{"formula": "TiSnPb2O6", "sg": "P4/mmm, tetragonal", "xc": "MACE-MPA-0 (machine-learned potential)", "lowest optical-branch frequency at the BZ center (negative for an imaginary mode) [cm^-1]": -166.2}
{"formula": "Ta3NbW2Ag2", "sg": "Pmm2", "case": "at 3 GPa", "xc": "hybrid DFT (HSE06)", "atomic volume [Å³/atom]": 17.1}
{"formula": "SnSeO5", "sg": "C2/c, monoclinic", "case": "external pressure of 1.5 GPa", "xc": "DFT (r2SCAN)", "electron effective mass [m0]": 0.45}
{"formula": "ZrNb2C2", "sg": "Immm", "xc": "hybrid DFT (HSE06)", "average DOS within approximately ±0.2 eV of the Fermi level [states/eV per atom]": 0.241}
{"formula": "Cu9In4", "sg": "P-43m", "case": "at 10 GPa", "xc": "DFT (PBEsol)", "remark": "without LO-TO splitting", "highest Γ-point phonon frequency [cm^-1]": 269}
{"formula": "MgYCu2", "sg": "P63/mmc", "case": "at 20 GPa", "xc": "DFT (r2SCAN)", "average DOS within approximately ±0.2 eV of the Fermi level [states/eV per atom]": 0.657}
{"formula": "IrKTe2", "sg": "R-3m, rhombohedral", "xc": "hybrid DFT (HSE06)", "atomic volume [Å³/atom]": 28.1}
{"formula": "Zn4Rh8CdMgSi2", "sg": "I4/mmm, tetragonal", "xc": "DFT (r2SCAN)", "B0 [GPa]": 192}
{"formula": "Pb2NiCoZr2", "sg": "P-4m2, tetragonal", "xc": "optB88-vdW", "net spin moment [μB/atom]": 0.12}
{"formula": "C10H6B2F4N4", "sg": "C2/m, monoclinic", "case": "external pressure of 2 GPa", "xc": "rVV10", "atomic volume [Å³/atom]": 9.4, "experiment": "C10H6B2F4N4 (C2/m) at ambient pressure: volume = 10.73 Å³/atom (150 K, diffraction)"}
{"formula": "Sn3Hf2S6Se4", "sg": "P3m1, trigonal", "xc": "SCAN+rVV10", "electron effective mass [m0]": 0.54}
{"formula": "Ta4Mo", "sg": "R-3m", "xc": "LAK", "average DOS within approximately ±0.2 eV of the Fermi level [states/eV per atom]": 0.982}
{"formula": "In3Ag2Au4", "sg": "C2/m, monoclinic", "xc": "hybrid DFT (HSE06)", "formation energy from the elements [eV per atom]": -0.15}
{"formula": "SrHOBr", "sg": "P63mc", "xc": "hybrid DFT (HSE06)", "calculated direct band gap [eV]": 5.777, "reciprocal of the direction-averaged inverse hole effective mass [m0]": 1.338}
{"formula": "SnGa2Cu3", "sg": "Amm2, orthorhombic", "xc": "BEEF-vdW", "average DOS within approximately ±0.2 eV of the Fermi level [states/eV per atom]": 0.364}
{"formula": "MnLiAs", "sg": "P4/nmm, tetragonal", "case": "under biaxial strain of +1% in the (100) plane, other dimensions fixed", "xc": "DFT-LDA", "net spin moment [μB/atom]": 0.00}
{"formula": "Bi2S2Se", "sg": "R-3m, rhombohedral", "xc": "rev-vdW-DF2", "calculated bandgap energy [eV]": 0.61}
{"formula": "Bi3CuAuCo", "sg": "P-3m1, trigonal", "xc": "DFT (r2SCAN)", "ρ [g/cm3]": 12.00, "average nearest-neighbor distance [angstrom]": 2.696, "a-axis lattice constant [angstrom]": 4.338, "lattice parameter c [angstrom]": 16.07, "⟨dNN⟩ (Bi site, 6-fold coordination) [angstrom]": 2.844}
{"formula": "Zn6S2SeTe3", "sg": "P3m1", "xc": "Stillinger-Weber (force field)", "remark": "without LO-TO splitting", "highest Γ-point phonon frequency [cm^-1]": 416}
{"formula": "Mn6S3SeTe2", "sg": "Cm", "xc": "hybrid DFT (HSE06)", "net spin moment [μB/atom]": 2.50}
{"formula": "Al4Cu5Co", "sg": "P3m1, trigonal", "xc": "HISS", "calculated bandgap energy [eV]": 0.00}
{"formula": "CaLaZn", "sg": "I4mm", "case": "-0.8% uniaxial strain along [100]", "xc": "DFT (PBEsol)", "atomic volume [Å³/atom]": 28.9}
{"formula": "InCuAg2S4", "sg": "Fmm2, orthorhombic", "xc": "PET-OMat-S (machine-learned potential)", "ΔE vs. I-4 order [meV atom⁻¹]": -1.697}
{"formula": "Cd2Cu2Ba2Te5", "sg": "P1, triclinic", "case": "external pressure of 0.5 GPa", "xc": "hybrid DFT (HSE06)", "a-axis lattice constant [angstrom]": 7.846, "b-axis length [angstrom]": 9.175, "lattice parameter c [angstrom]": 11.03, "ρ [g/cm3]": 6.019, "average nearest-neighbor distance [angstrom]": 2.812, "shortest Cd nearest-neighbour distance [angstrom]": 2.771}